We ran r²SCAN on Co₄ScYSi₄ in P4/mmm, no. 123 and found that its energy of formation is -0.74 eV/atom.
We ran r²SCAN+rVV10 on AlLiF₄ in I-4, no. 82 and found that its net moment is 0.00 μB/atom.
When Y2Th5O13 in R3m is calculated with HSE, the calculated band gap is 3.94 eV.
When MnF₄ in I-42d, no. 122 (temperature: 300) is calculated with r²SCAN+U (remark: without scattering by spins), the lattice thermal conductivity in its best direction at 300 K by the Boltzmann equation in r2SCAN+U is 0.63 W/(m K), the mean lattice thermal conductivity with one isotope of each element at 300 K by the Boltzmann equation in r2SCAN+U is 0.52 W/(m K), the lattice thermal conductivity along a at 300 K by the Boltzmann equation in r2SCAN+U is 0.47 W/(m K), the lattice thermal conductivity along b at 300 K by the Boltzmann equation in r2SCAN+U is 0.47 W/(m K) and the lattice thermal conductivity along c at 300 K by the Boltzmann equation in r2SCAN+U is 0.63 W/(m K).
When TlNaSe in Pnma, no. 62 is calculated with HSE06+D3, the calculated least direct gap is 1.69 eV and the density is 6.42 g/cm³.
We ran an independent-particle absorption spectrum (r²SCAN+rVV10, shifted to G0W0's gap) on TaNaTe₂ in P6₃/mmc, no. 194 (remark: on G0W0's gap) and found that its birefringence at 1064 nm is 1.983 and its refractive index at 1064 nm is 4.61.
When AuK₃O in Pm-3m, no. 221 is calculated with HSE, the calculated least direct gap is 1.52 eV.
When Na4Al3Si3O12Cl in P-43n is calculated with r²SCAN, the lattice thermal conductivity in its best direction at 300 K by the Boltzmann equation in r2SCAN is 4.64 W/(m K), the free path beyond which half of the heat is carried at 300 K by the Boltzmann equation in r2SCAN is 92.4 nm, the mean lattice thermal conductivity with one isotope of each element at 300 K by the Boltzmann equation in r2SCAN is 4.65 W/(m K) and the share of the heat-carrying phonons' scattering that is by four-phonon collisions at 300 K by the Boltzmann equation in r2SCAN is 13 %.
We ran r²SCAN, for the best-conducting or the mean polarisation on AuSr in Pm-3m, no. 221 and found that its photon energy at which transitions between bands give an ε2 of 1 for the best-conducting or the mean polarisation is 0.50 eV.
We ran r²SCAN+rVV10 on Sr3Ag2 in R-3 and found that its highest plasma frequency of any direction is 2.77 eV and its difference between the highest and the lowest plasma frequency is 0.62 eV.
We ran r²SCAN+rVV10 on tetragonal Na₃PS₄ and found that its density is 2.28 g/cm³, its energy above competing phases is -51 meV/atom and its cohesive energy is 3.47 eV/atom. Measurements on Na3PS4 (cubic, I-43m) find a density of 2.2 g/cm³ (approximate value).
We ran r²SCAN+rVV10 on CsGeBrCl₂ in Cm, no. 8 and found that its volume is 32.1 Å³/atom.
We ran r²SCAN+rVV10 on RbAuTe in P63/mmc and found that its volume is 32.8 Å³/atom. In the lab, RbAuTe (P63/mmc) shows a volume of 32.81 Å³/atom (diffraction).
We ran r²SCAN+D4 on W2MoSe4S2 in P3m1 and found that its density-of-states mass of the electrons is 1.08 mₑ, its electrons' least distance to the next band, among the states near their edge is 0.63 eV, its electron mass in the lightest direction is 0.29 mₑ, its electrons' distance to the next band at their edge is 0.69 eV, its density-of-states mass of the holes is 1.55 mₑ and its holes' least distance to the next band, among the states near their edge is 0.17 eV.
When cubic AlSb is calculated with r²SCAN+rVV10, the lowest optical vibration at Γ is 317 cm⁻¹, the highest vibration at Γ, with the longitudinal shift is 337 cm⁻¹ and the mean frequency of the polar vibrations is 317 cm⁻¹.
When Cs2MoO4 in Pnma is calculated with r²SCAN, the density is 3.73 g/cm³ and the cohesive energy is 4.88 eV/atom. Measurements on it find a density of 4.36 g/cm³ (orthorhombic, ceramic, 298 K, theoretical density from X-ray lattice parameters, powder XRD).
When Li4(BH4)Cl3 in P31c is calculated with r²SCAN, the largest longitudinal piezoelectric strain coefficient is 16.7 pC/N, the largest longitudinal piezoelectric stress coefficient is 0.41 C/m², the largest transverse coefficient e31,f of a clamped film is 0.29 C/m², the largest longitudinal piezoelectric voltage coefficient is 298.0 mV m/N, the largest harvesting figure e31,f²/ε is 1.6 GPa and the least principal strain coefficient in a field along the polar axis is -6.8 pC/N.
When YSb₂Te in Cmcm, no. 63 is calculated with r²SCAN, the density is 6.36 g/cm³, the energy above competing phases is 158 meV/atom, the cohesive energy is 3.68 eV/atom and the states at Fermi level is 0.35 per eV per atom.
When TiBCl in P-3m1, no. 164 is calculated with r²SCAN+rVV10, the volume is 13.5 Å³/atom.
When PbI2 in Fd-3m is calculated with r²SCAN+rVV10, the net moment is 0.00 μB/atom.
We ran r²SCAN on Cs2Na3(CN2)2(N3) in Fmmm and found that its electronic permittivity is 2.59, its lowest optical vibration is -96 cm⁻¹ and its highest vibration at Γ, with the longitudinal shift is 2188 cm⁻¹.
When AcBaTe₂F₃ in P4mm, no. 99 is calculated with r²SCAN+rVV10, the volume is 24.6 Å³/atom.
When MoH₂ in P6₃mc, no. 186 is calculated with linear response in PBEsol, the electron-phonon coupling λ is 0.43.
When VO₅P in P4/n, no. 85 is calculated with r²SCAN (remark: without LO-TO splitting), the top optical phonon is 1170 cm-1.